Simulation summary

compound & symmetry & case & functional & remark & result & expt. \\
\hline
orthorhombic LaC$_{2}$ (lanthanum carbide) & Fmmm & - & DFT-HSE06 & - & calculated band-gap energy 0.00 eV & LaC2 (tI6 (CaC2 type), I4/mmm): band gap 0 eV (a metal, no gap) \\
triclinic W$_{2}$CuYO$_{8}$ & P$\bar{1}$ & - & DFT-PBEsol & - & frequency of the lowest Γ-point optical mode (negative values denote imaginary frequencies) 32.19 1/cm & - \\
tetragonal NbVCN & I4$_{1}$md & - & DFT-HSE06 & - & calculated band-gap energy 0.00 eV & - \\
Mg2CaI6 & C2/m & - & DFT (LDA) & - & calculated smallest valence-to-conduction band gap at the same k-point 3.248 eV & - \\
Sc3CuAl3Ge2 & P-62m & - & DFT-PBEsol & - & bulk modulus K 100 GPa & - \\
rhombohedral Sn$_{2}$ZrS$_{6}$ & R$\bar{3}$ & - & PET-MAD-S 1.6 (machine-learned potential) & doubtful: it includes the strain energy of another functional's geometry & formation energy per atom -0.92 eV/atom & - \\
Pb2SnGeAs4 & I-4 & - & DFT-r2SCAN & - & calculated smallest valence-to-conduction band gap at the same k-point 0.300 eV & - \\
monoclinic ordered CdSnAsP$_{0.5}$Sb$_{0.5}$ & C2 & - & DFT-PBEsol & - & G$_{H}$ 23.20 GPa; Young's modulus (Voigt–Reuss–Hill average) 60.79 GPa; highest phonon frequency at q = 0 for the cell used in the calculation 311.4 1/cm; enthalpy of mixing ΔH$_{mix}$ from the C2 end members Cd$_{2}$Sn$_{2}$As$_{3}$Sb and Cd$_{2}$Sn$_{2}$P$_{3}$Sb -3.223 meV/atom; Voigt-Reuss-Hill Poisson ratio ν$_{VRH}$ 0.310; polycrystalline longitudinal elastic wave velocity v$_{l}$ 3.896 km s⁻¹ & - \\
trigonal GaCsPH & P3m1 & - & r2SCAN+D4 & - & hole effective mass (harmonic mean over directions) 0.685 mₑ & - \\
tetragonal Ag$_{2}$BaSi$_{2}$ & I4/mmm & on the lattice of BaAg2Ge2 & DFT-PBEsol & without LO-TO splitting & highest optical phonon frequency at Γ 298 1/cm & - \\
tetragonal AgCs$_{2}$Cl & P4/mmm & - & DFT-r2SCAN & - & formation energy per atom -1.05 eV/atom & - \\
tetragonal Al$_{3}$NP$_{2}$ & P$\bar{4}$m2 & +1.5% uniaxial strain along [001] & DFT-PBEsol & without LO-TO splitting & highest optical phonon frequency at Γ 576 1/cm & - \\
monoclinic NbHfSi$_{2}$CGe$_{3}$ & Cm & - & DFT (LDA) & doubtful: it includes the strain energy of another functional's geometry & formation energy per atom 0.07 eV/atom & - \\
tetragonal GaCuAu$_{4}$As & P4/mmm & - & HISS+SOC & doubtful: it relaxed to a cell whose proportions differ from the given one's by over 8% & calculated band-gap energy 0.00 eV & - \\
monoclinic Bi$_{2}$Ni & C2/m & +2.4% uniaxial strain along [001] & DFT-PBEsol & - & electronic density of states near the Fermi level (within about 0.2 eV) 0.463 states/eV per atom; energy relative to the unstrained structure 2.703 meV/atom; longitudinal stress in uniaxial tension (+) or compression (−) 1.528 GPa & - \\
ZrWCoSi2 & I-4m2 & +3% biaxial strain in the (110) plane & DFT-PBEsol & without LO-TO splitting & highest optical phonon frequency at Γ 462 1/cm & - \\
monoclinic ordered PbZnSe$_{1.5}$Te$_{0.5}$ & Cm & - & DFT (LDA) & - & calculated band-gap energy 0.65 eV & - \\
zincblende indium monophosphide & - & +1% biaxial strain in the (110) plane & DFT-HSE06 & - & calculated band-gap energy 1.21 eV & InP (F-43m): band gap 1.3 eV (p-type) \\
monoclinic BiSbV$_{2}$O$_{8}$ & P2 & +1.5% biaxial strain in the (100) plane & DFT-r2SCAN & - & frequency of the lowest Γ-point optical mode (negative values denote imaginary frequencies) 17.07 1/cm; mean clamped-ion dielectric constant 4.242; static refractive index n(0) averaged over directions 2.060 & - \\
rhombohedral Ga$_{6}$InAs$_{7}$ & R3m & - & DFT-PBEsol & - & frequency of the lowest Γ-point optical mode (negative values denote imaginary frequencies) 31.09 1/cm; average lattice thermal conductivity at 300 K 17.85 W/(m K); lattice thermal conductivity perpendicular to the c axis at 300 K 19.76 W/(m K); phonon thermal conductivity along the c-axis at 300 K 14.04 W/(m K); direction-averaged lattice contribution to the thermal conductivity at 300 K with every element isotopically pure 18.07 W/(m K) & - \\
orthorhombic NiRuMo$_{2}$ & Cmmm & - & DFT-HSE06 & - & electronic density of states near the Fermi level (within about 0.2 eV) 0.484 states/eV per atom; average Fermi velocity 6.117 10⁵ m/s; total energy with respect to the P4/mmm structure 63.79 meV/atom & - \\
In5NP3As & R3m & - & MS0 & doubtful: it includes the strain energy of another functional's geometry & formation energy per atom -0.07 eV/atom & - \\
B1 zirconium(III) nitride & - & +3% uniaxial strain along [111] & DFT-r2SCAN & - & unit-cell parameter a 4.607 Å; mass density 7.153 g/cm^3; mean nearest-neighbour distance 2.304 Å; shortest Zr–X distance (X in the first shell) 2.304 Å; largest Zr–ligand distance in the first coordination shell 2.304 Å; mean strain normal to the load axis -0.824 % & unstrained ZrN (cubic, Fm-3m): density 7.3 g/cm³ (293 K); unstrained ZrN (rocksalt, Fm-3m): a = 4.585 Å (diffraction) \\
tetragonal SnAuAg & I4mm & - & AM05 & doubtful: the k-mesh, or the interpolation on it, may be too coarse & electronic density of states near the Fermi level (within about 0.2 eV) 0.292 states/eV per atom; average Fermi velocity 9.986 10⁵ m/s & - \\
K2TeI4 & I4/mmm & - & rSCAN & - & formation energy per atom -1.13 eV/atom & - \\
tetragonal CuAu$_{2}$Fe & P4/mmm & - & PET-OMat-S (machine-learned potential) & - & elastic stiffness constant C$_{44}$ 64.02 GPa; Voigt-Reuss-Hill Poisson ratio ν$_{VRH}$ 0.383; polycrystalline longitudinal elastic wave velocity v$_{l}$ 3.566 km s⁻¹; transverse elastic wave velocity in the polycrystal 1.555 km s⁻¹; Debye temperature derived from elastic moduli 211.7 K & - \\
monoclinic PtNbGe & P2$_{1}$/m & - & BEEF-vdW & - & electronic density of states near the Fermi level (within about 0.2 eV) 0.452 states/eV per atom & - \\
FrLiHgS2 & I-4m2 & +1.5% shear strain between [110] and [001] & DFT-r2SCAN & - & energy relative to the unstrained structure 0.261 meV/atom; shearing stress 0.211 GPa & - \\
orthorhombic Ga$_{4}$N$_{2}$AsSb & Pmm2 & - & DFT-PBEsol & - & V/N 17.9 Å^3/atom & - \\
RhPdZnAl & P4mm & -1.5% uniaxial strain along [110] & PET-MAD-S 1.6 (machine-learned potential) & - & frequency of the lowest Γ-point optical mode (negative values denote imaginary frequencies) 114.4 1/cm & - \\
monoclinic ordered Mg$_{0.25}$Cd$_{0.5}$Hg$_{0.25}$S & Pm & - & SevenNet-0 (machine-learned potential) & - & V/N 25.7 Å^3/atom & - \\
monoclinic CdZnMg$_{4}$Se$_{6}$ & C2/m & - & DFT-r2SCAN & - & bulk modulus K 69 GPa & - \\